We ran r²SCAN on ordered OsGe0.25Si0.75(100) (P2_1) and found that its work function is 4.71 eV. We ran HSE06 on tetragonal scheelite BiVO4 (I41/a) and found that its volume is 12.7 Å³ per atom. Experiment gives BiVO4 (Pbcn) a volume of 13.51 Å³/atom (diffraction). We ran r²SCAN on β-Al2TiO5 (Cmcm) and found that its energy of formation is -3.29 eV per atom. Measurements on it find a formation enthalpy of -2625.5 kJ/mol (298 K). When LiZn3InS5 (I-4) is calculated with r2SCAN+rVV10, the computed band gap is 2.31 eV.